Computed values

PBEsol gives ordered Mg6AgAl0.5Ga0.5 (space group Cmmm, no. 65) (+0.5% biaxial strain in the (001) plane) a lattice constant a of 6.453 Å, a lattice constant b of 15.99 Å, a lattice constant c of 6.360 Å, a density of 3.056 g/cm³, a mean distance to the nearest neighbour of 2.942 Å and a shortest distance from Al to its first shell of neighbours of 2.896 Å. LDA (VWN) gives Ni2B (space group I4/mcm, no. 140) (+1% uniaxial strain along [001], other dimensions held) a density of states within about 0.2 eV of the Fermi level of 0.607 states/eV per atom. HSE06 gives TiIr2 (space group Fd-3m, no. 227) a lowest optical phonon at the zone centre (negative if imaginary) of -122.8 cm⁻¹. In experiments on C10H4Br2N4S4 (P21/c), a = 11.234, b = 6.05, c = 11.38 Å (single crystal, 296 K, single-crystal X-ray diffraction, on the paper's own axes). r2SCAN+D3(BJ) gives C10H4Br2N4S4 (space group P21/c) (at 3 GPa) a lattice constant a of 10.79 Å, a lattice constant b of 6.122 Å, a lattice constant c of 10.04 Å, a density of 2.504 g/cm³, a mean distance to the nearest neighbour of 1.344 Å and a shortest distance from S to its first shell of neighbours of 1.549 Å. PBEsol gives CrMn3 (space group Pm-3m, no. 221) (remark: without LO-TO splitting) a top optical phonon of 351 cm-1. SevenNet-0+D3(BJ) (machine-learned potential) predicts that LaGaO3 (space group Imma, no. 74) has a shear modulus (Hill average) of 51.31 GPa, a Young's modulus (Hill average) of 139.4 GPa, a Poisson's ratio (Hill average) of 0.359, a longitudinal speed of sound in a polycrystal of 5.705 km/s, a transverse speed of sound in a polycrystal of 2.678 km/s and an elastic Debye temperature of 393.0 K. PBEsol predicts that Co2FeSi (space group P4/mmm) has a theoretical band gap of 0.0 eV. TASK gives ordered Cs0.5Rb0.5LiCdTe2 (space group C222, no. 21) a mean electron mass of 0.27 m_e.